Simulation summary

As₃Ga₄In₃P₄ [R3m, rhombohedral] by PBEsol → formation energy -0.26 eV/atom
Br₂ClV [Ama2, orthorhombic] by r2SCAN+rVV10 → magnetic moment 0.50 μB/atom
wolframite InTaO4 [P2/c], +2% biaxial strain in the (010) plane by mBEEF → onset of strong absorption (10 per μm) 4.493 eV, reflectance at 589 nm 14.13 %, refractive index at 589 nm 2.205, extinction coefficient at 589 nm 0.000, refractive index at 193 nm 2.074, extinction coefficient at 193 nm 1.450
Au3Cu [Pmmn], -1.6% biaxial strain in the (001) plane by PBEsol → volume 15.6 Å³/atom [observed: unstrained Au3Cu (Pm-3m): volume = 15.58 Å³/atom (diffraction)]
AlPu₃ [P4mm, tetragonal], +2.4% biaxial strain parallel to (001) by r2SCAN → magnetic moment 0.00 μB/atom
Al₃Cr₄Nb [P4/mmm, tetragonal] by PBEsol → density 5.722 g/cm³, mean distance to the nearest neighbour 2.619 Å, lattice constant a 3.056 Å, lattice constant c 11.87 Å, mean distance from the Nb site to its 14 nearest neighbours 2.791 Å
Bi₂RbTlZn₂ [P-3m1, trigonal] by WC → density of states within about 0.2 eV of the Fermi level 0.102 states/eV per atom
Ga₂O₆SnZn [R3, rhombohedral], +1% [11-20] uniaxial strain by HSE06 (remark: doubtful) → hole mass (harmonic mean over directions) 2.245 m_e
B₄SrTa [P6/mmm, hexagonal] by SOGGA → formation energy -0.46 eV/atom
CuV₂ [Fmmm, orthorhombic] by r2SCAN → computed band gap 0.00 eV
Co4Ag [R-3m] by PBEsol → magnetic moment 1.33 μB/atom
orthorhombic GeSr₂ by r2SCAN → volume 33.7 Å³/atom [observed: volume = 33.67 Å³/atom (diffraction)]